BaAgGa6 (P4/mmm) | HSE | volume: 21.4 Å³ per atom
PbCdSn2Sb4 (I-4, no. 82), +0.8% (001) biaxial strain | GGA-PBEsol | volume: 37.3 Å³ per atom
Sc2O (P4/nmm, no. 129) | HSE03 | volume: 15.4 Å³ per atom
K2MgH3F (Immm), at 1.5 GPa | GGA-PBEsol | volume: 14.6 Å³ per atom
HgHfBr6 (R-3, no. 148) | GGA-PBEsol | volume: 29.2 Å³ per atom
SnC (P42/mnm) | PET-OMat-S (machine-learned potential) | volume: 17.2 Å³ per atom
Hf2Ir6C (Fm-3m, no. 225) | GGA-PBEsol | volume: 14.2 Å³ per atom
AgAlSe2 (R-3m, no. 166) | HSE | volume: 20.1 Å³ per atom; vs measured: AgAlSe2 (I-42d): volume 23.83 Å³/atom (diffraction)
ScInAl2N4 (P2/m, no. 10) | r²SCAN | volume: 10.1 Å³ per atom
Zn2SiO4 (I-42m, no. 121), +1% uniaxial deformation along [001] | DFT-LDA | volume: 11.7 Å³ per atom; vs measured: unstrained Zn2SiO4 (R-3): volume 12.46 Å³/atom (diffraction)
Hf2AlGe2 (C2/m, no. 12) | r²SCAN | volume: 17.7 Å³ per atom
MgHgSn2As3P (P1, no. 1), +1.5% (001) biaxial strain | PET-OMat-S (machine-learned potential) | volume: 28.7 Å³ per atom
A15 Mo3Pt | GGA-PBEsol | volume: 15.2 Å³ per atom; vs measured: volume 15.50 Å³/atom (diffraction)
Zr2Co2Ag (Immm), -1.5% biaxial strain in the (001) plane | GGA-PBEsol | volume: 15.7 Å³ per atom
Ti3C2 (P-3m1, no. 164) | rev-vdW-DF2 | volume: 11.9 Å³ per atom
PdCuZn2 (Pmmn, no. 59) | HSE | volume: 13.7 Å³ per atom